First-principles data

formula  symmetry  case  functional  remark  result  expt.
TaNbPt  #69  -  HSE06 hybrid DFT  doubtful: it includes the strain energy of another functional's geometry  formation energy from the elements -0.5 eV/atom  -
CsRbK2ZnAs2  #160  -  DFT (PBEsol)  -  conduction-band effective mass 0.25 m₀  -
BaLu2Se3  #164  -  optB88-vdW  -  N(E) within ~0.2 eV of EF 0.443 states/eV per atom; polycrystalline shear modulus in the Voigt-Reuss-Hill approximation 29.28 GPa; Young's modulus (Voigt–Reuss–Hill average) 76.33 GPa; elastic tensor component C11 101.6 GPa; elastic tensor component C12 32.36 GPa; elastic tensor component C13 57.58 GPa  -
tungsten dinitride  #187  -  DFT (PBEsol)  -  average ε∞ 13.64; polarization-averaged long-wavelength refractive index 3.694  -
Pb3SnS4  C2/m  -0.75% biaxial strain in the (001) plane  DFT (PBEsol)  -  computed band gap Eg 0.0 eV  -
Pb2SnI6  #12  -  rVV10  -  directional harmonic mean hole mass ⟨1/mh*⟩⁻¹ 0.728 m₀; polycrystalline shear modulus in the Voigt-Reuss-Hill approximation 6.82 GPa; Young's modulus (Voigt–Reuss–Hill average) 17.99 GPa; Poisson's ratio (Voigt–Reuss–Hill average) 0.319  -
Y3Pd2Ga  P4/mmm  -  r2SCAN meta-GGA  -  cell volume per atom 22 Å³ per atom  -
MgLaIr2Ge2  #164  -  DFT (PBEsol)  without LO-TO splitting  highest Γ-point phonon frequency 337 cm-1  -
Ba4Pt2ZnCuSb4  #44  -  MACE-MPA-0 (machine-learned potential)  -  cell volume per atom 30 Å³ per atom  -
Sb4O7  #2  -  r²SCAN+D3(BJ)-ATM  -  formation energy from the elements -1.4 eV/atom  -
V3C2N  #71  +1% biaxial strain in the (001) plane  HISS  -  computed band gap Eg 0.0 eV  -
rucklidgeite (PbBi2Te4)  -  -  rVV10  -  computed band gap Eg 0.4 eV  band gap = 0.23 eV (an indirect gap, at 17 K, by angle-resolved photoemission, on a single crystal)
In4NSb3  #25  -  HSE03+SOC  -  computed band gap Eg 0.0 eV  -
H4SnNI3  #146  -  HSE06 hybrid DFT  without LO-TO splitting  highest Γ-point phonon frequency 3439 cm-1  -
Ru7Rh2  P-31m  -  r2SCAN meta-GGA  -  electrical resistivity at 300 K 15 uOhm cm  -
BaHSI  #186  -  r2SCAN meta-GGA  -  lowest optical phonon frequency at Γ (imaginary shown as negative) 31.38 cm-1; average ε∞ 3.248; polarization-averaged long-wavelength refractive index 1.802; birefringence (ne − no) -0.042  -
Ru3Mo3Al2  #155  -  HSE06 hybrid DFT  -  cell volume per atom 14 Å³ per atom  -
tantala  #55  -  r2SCAN meta-GGA  without LO-TO splitting  highest Γ-point phonon frequency 1022 cm-1  -
AgGa3  #123  -  DFT (PBEsol)  doubtful  Fermi-surface average of vF 10.14 10⁵ m/s  -
CaMgIn  #129  at 2 GPa  r2SCAN meta-GGA  -  cell volume per atom 27 Å³ per atom  -
Na3In2GaO6  #162  +2% uniaxial strain along [0001], other dimensions held  r2SCAN meta-GGA  -  energy difference ΔE with respect to the unstrained lattice 3.249 meV per atom; applied uniaxial stress (σ > 0 for tension) 4.285 GPa  -
CsIn3Br4  #65  -  r2SCAN meta-GGA  -  computed direct band gap 2.092 eV  -
ZrIrZnIn  #216  +2% uniaxial strain along [110], other dimensions held  LAK  -  N(E) within ~0.2 eV of EF 0.116 states/eV per atom  -
GaAl4P5  Imm2  -  DFT-LDA  doubtful: it includes the strain energy of another functional's geometry  formation energy from the elements -0.6 eV/atom  -